C16H11BrO (P21/c): theory against experiment

Volume. Calculations give 10.61 Å³/atom with HSE06+D3, 10.4 Å³/atom with r2SCAN+D3(BJ)-ATM, 10.27 Å³/atom with r2SCAN+D3(BJ), 10.2 Å³/atom with PET-OMat-S+D3(BJ) (machine-learned potential), 10.18 Å³/atom with r2SCAN+rVV10 and 10.26 Å³/atom with rVV10. Measurements give 10.64 Å³/atom (153 K, diffraction).